Simulation summary

According to LDA, TiNbCo4 in F-43m (+1.5% biaxial strain in the (001) plane, other dimensions held) has a density of states within about 0.2 eV of the Fermi level of 1.647 states/eV per atom, a spin polarisation near the Fermi level of -1.72 % and a largest spin moment on one atom of 0.141 μB.
In the lab, AuSn (P63/mmc) shows a Young's modulus of 87 GPa (nanoindentation). According to PBE, δ-AuSn has a density of states within about 0.2 eV of the Fermi level of 0.341 states/eV per atom, a mean Fermi velocity of 11.35 10⁵ m/s, a shear modulus (Hill average) of 20.37 GPa, a Young's modulus (Hill average) of 55.95 GPa, an elastic constant C11 of 91.52 GPa and an elastic constant C12 of 66.44 GPa.
At the vdW-DF-cx level, the ruthenium iridium silicide RuIrSi4 in R-3m (remark: doubtful: it relaxed to a cell whose proportions differ from the given one's by over 8%) shows a density of states within about 0.2 eV of the Fermi level of 0.412 states/eV per atom.
At the AM05 level, ordered Sr0.5Ca0.5CuO2 in P4/mmm shows a density of states within about 0.2 eV of the Fermi level of 0.185 states/eV per atom.
At the PBE level, Nb2WMo in Pmm2 (-1% biaxial strain in the (001) plane) shows a density of states within about 0.2 eV of the Fermi level of 0.611 states/eV per atom, an energy relative to the unstrained cell of 3.513 meV/atom and a mean in-plane stress, positive in tension of -3.287 GPa.
According to PBEsol, the zirconium tantalum nitride ZrTaN2 in P-3m1 has a density of states within about 0.2 eV of the Fermi level of 0.420 states/eV per atom, a mean Fermi velocity of 4.990 10⁵ m/s, a shear modulus (Hill average) of 196.1 GPa, a Young's modulus (Hill average) of 479.9 GPa, an elastic constant C11 of 517.4 GPa and an elastic constant C12 of 144.8 GPa.
According to PBEsol, the Fe-Pd compound FePd3 in P4/mmm (at the lattice parameters of FeCo3) (remark: doubtful) has a density of states within about 0.2 eV of the Fermi level of 0.969 states/eV per atom.
According to BLYP, the iridium cobalt nickel silicide IrCoNi2Si4 in Pm (under biaxial strain of +3% in the (001) plane) has a density of states within about 0.2 eV of the Fermi level of 0.383 states/eV per atom.
At the LDA level, B2 RuTa in Pm-3m shows a density of states within about 0.2 eV of the Fermi level of 1.452 states/eV per atom and a mean Fermi velocity of 3.605 10⁵ m/s.
According to optB88-vdW, TaAsI in R3m (under 1 GPa pressure) (remark: doubtful: the average over energy may be far from the value at the Fermi level itself, and can even change the other way) has a density of states within about 0.2 eV of the Fermi level of 0.619 states/eV per atom.
At the revPBE level, AlB2-type CaSi2 shows a density of states within about 0.2 eV of the Fermi level of 0.527 states/eV per atom.
At the r²SCAN+rVV10 level, the vanadium tin selenide VSnSe4 in P3m1 shows a density of states within about 0.2 eV of the Fermi level of 0.431 states/eV per atom, a spin polarisation near the Fermi level of 71.66 % and a largest spin moment on one atom of 1.505 μB.
At the PBE level, a sheet of TiZrPTe2 (+1.2% uniaxial strain in its plane, at right angles to a shortest lattice vector) shows a density of states within about 0.2 eV of the Fermi level of 0.443 states/eV per atom, an energy relative to the unstrained cell of 1.073 meV/atom and a uniaxial stress, positive in tension of 1.269 N/m.
According to PBE, ordered W0.25Mo0.75N in P-3m1 has a density of states within about 0.2 eV of the Fermi level of 0.430 states/eV per atom.
At the LDA level, the cobalt nickel silicide CoNiSi4 in P4/mmm shows a density of states within about 0.2 eV of the Fermi level of 0.181 states/eV per atom.
At the PBEsol level, the lead hafnium ruthenium oxide Pb2HfRuO6 in P4/mmm shows a density of states within about 0.2 eV of the Fermi level of 0.389 states/eV per atom, a spin polarisation near the Fermi level of 2.52 % and a largest spin moment on one atom of 0.644 μB.